Calculated properties

As measured, unstrained CoO6Pb2Te (cubic, Fm-3m) has a density of 8.994 g/cm³ (single crystal, X-ray density from cell). As measured, unstrained CoO6Pb2Te (rhombohedral ordered double perovskite, R-3) has a = 5.678 Å (295 K, hexagonal setting, X-ray powder diffraction). HSE06 hybrid DFT predicts that CoO₆Pb₂Te (R3̄, #148) (uniaxial [0001] strain of +2.4%) has a unit cell dimension a of 5.654 Å, a unit cell dimension c of 14.07 Å, a ρ of 8.912 g/cm3, an average nearest-neighbor distance of 2.074 Å, a shortest bond length from Te to its first coordination sphere of 1.923 Å and a longest Te bond length in the first coordination shell of 1.923 Å. DFT-LDA predicts that C₁₆H₁₂N₈Se₂ (P1̄, #2) (at a pressure of 3 GPa) has a harmonic mean of the directional hole effective masses of 2.454 m_0. Measurements on B12Pu (Fm-3m) find a = 7.484 Å (fcc) and a density of 5.842 g/cm³ (fcc). DFT (PBEsol) predicts that B₁₂Pu (Fm3̄m, #225) has a unit cell dimension a of 7.417 Å, a ρ of 6.085 g/cm3 and an average nearest-neighbor distance of 1.778 Å. WC predicts that B₂MnO₆Sr (R3̄, #148) (↑↑↓) has a total magnetic moment per atom of 0.10 μB/atom. r2SCAN meta-GGA predicts that Zr4C3O (R-3m) has an atomic volume of 12.9 Å³ per atom. r2SCAN+SOC predicts that LuNb2Al4 (I4/mmm) (+3% biaxial strain in the (001) plane) has a theoretical electronic band gap of 0.00 eV. r2SCAN meta-GGA gives NiPt₅Rh₄ (P3m1, #156) (keeping the Rh₄NiCu₅ lattice) an average nearest-neighbor distance of 2.543 Å and a mean distance between the platinum site and the 12 closest atoms of 2.634 Å. DFT-LDA gives Mo4Ru5Al (P4/mmm) a density of electronic states g(E) within roughly 0.2 eV on either side of the Fermi level of 0.972 states/eV per atom. In the lab, C4HN5 (P21/c) at ambient pressure shows a volume of 12.52 Å³/atom (110 K, diffraction). PET-OMAD-S+D3(BJ) (machine-learned potential) gives C₄HN₅ (P2₁/c, #14) (at a pressure of 4 GPa) an atomic volume of 10.0 Å³ per atom. DFT (PBEsol) predicts that Cr2TiW2N5 (P3m1) has an atomic volume of 9.1 Å³ per atom. r2SCAN meta-GGA gives Lu2CN2O2 (P-3m1) an electron effective mass of 0.62 m_0. As measured, unstrained Se2W (2H, P63/mmc) has a smallest direct gap of 1.73 eV. DFT-LDA predicts that Se₂W (P6̄m2, #187) (biaxially strained by +3% in the (0001) plane) has a theoretical smallest direct gap of 1.288 eV. TPSS gives Cd₃S₂Te (Immm, #71) a density of electronic states g(E) within roughly 0.2 eV on either side of the Fermi level of 0.119 states/eV per atom. r2SCAN meta-GGA gives CdCr₂O₈Si₂ (P3̄c1, #165) a theoretical k-mesh bandgap (can be wider than the actual bandgap, values under 0.1 eV given as 0) of 1.43 eV. HSE06+D3 predicts that C16H8F6O6S2 (P-1) (at 1 GPa) (remark: doubtful) has a harmonic mean of the directional hole effective masses of 2.604 m_0. OFR2 predicts that Al₁₂Hf₃Nb (Im3̄m, #229) has a theoretical electronic band gap of 0.00 eV. SevenNet-0 (machine-learned potential) gives Co₅Ni₃Pd₂ (Amm2, #38) (remark: without LO-TO splitting) a highest Γ-point phonon frequency of 284 cm-1. r2SCAN+D3(BJ) predicts that Cr₂Se₈Zr (P3̄m1, #164) (keeping the ZrMo₂Se₈ lattice) has a theoretical electronic band gap of 0.00 eV. MGGAC predicts that BaAgPS4 (I-4) has a theoretical electronic band gap of 3.13 eV. CAM-B3LYP gives MgNiO₂ (Pmmm, #47) a total magnetic moment per atom of 0.00 μB/atom. BEEF-vdW gives IrRuO3 (Pm-3m) (remark: doubtful) a density of electronic states g(E) within roughly 0.2 eV on either side of the Fermi level of 1.268 states/eV per atom, a spin polarisation of the electronic states near the Fermi level of -40.73 % and a maximum local spin moment of 1.979 Bohr magnetons. r2SCAN meta-GGA gives Y4Hf3 (I4/mmm) (+1% biaxial strain in the (001) plane) a (001) out-of-plane strain of -1.325 %. DSH gives AgBr₆MnSnTl (R3, #146) a theoretical electronic band gap of 3.72 eV. rev-vdW-DF2 gives H₂HfSe₂ (C2/m, #12) a frequency of the lowest Γ-point optical mode (negative values denote imaginary frequencies) of 92.20 cm-1.